Calculated properties

- A15 V3Ge (Pm-3n): HSEsol net spin moment 0.28 μB/atom
- Gd5Si3 (P63/mcm): optB86b-vdW net spin moment 4.62 μB/atom
- 1T-CrTe2 (P-3m1): PBE+U (remark: in its own antiferromagnetic order) net spin moment 0.00 μB/atom; vs observed: saturation moment per atom 0.7 μB (magnetisation)
- fcc Sr: rev-vdW-DF2 net spin moment 0.00 μB/atom
- thortveitite-type Mn2P2O7: r2SCAN0 (remark: in its own antiferromagnetic order) net spin moment 0.00 μB/atom
- CsGdZnTe3 (Cmcm): rVV10 (remark: in its own antiferromagnetic order) net spin moment 0.00 μB/atom
- HoIr (Pm-3m): r2SCAN+rVV10 (remark: in its own antiferromagnetic order; 4f moments left out) net spin moment 0.00 μB/atom
- L12 ScRh3: PBE0 net spin moment 0.00 μB/atom